First-principles data

Compound & Symmetry & System & Method & V/N [A^3/atom] & observed \\
\hline
tetragonal RbSn2Cl5 & I4/mcm, no. 140 & - & r²SCAN+rVV10 & 28.0 & - \\
monoclinic LiLa2O2(AsO4) & C2, no. 5 & - & DFT-r2SCAN & 14.0 & - \\
monoclinic calcium metaborate & P2_1, no. 4 & without spin polarization & r²SCAN+U & 9.0 & CaB2O4 (Pccn): volume = 10.35 Å³/atom (diffraction) \\
Fe5TiNbO12 & R3 & - & r²SCAN+rVV10 & 10.7 & - \\
monoclinic Mn2FeBe3 & Cm, no. 8 & - & DFT-r2SCAN & 10.2 & - \\
monoclinic KGaRuO4 & C2, no. 5 & - & DFT-PBE & 17.3 & - \\
ThAl2 & P6/mmm & - & DFT-r2SCAN & 23.4 & volume = 23.13 Å³/atom (diffraction) \\
tetragonal ScCoSn & I4/mmm, no. 139 & - & DFT-r2SCAN & 19.0 & - \\
Ta3Ni4Ir3Pt2 & C2/m & - & DFT-r2SCAN & 13.9 & - \\
Y2PtTl & P4/mmm & - & DFT-r2SCAN & 24.2 & - \\
TlMo6Se8 & R-3 & - & DFT-r2SCAN & 22.3 & - \\
LaOs2B2 & Fddd & - & DFT-r2SCAN & 15.4 & - \\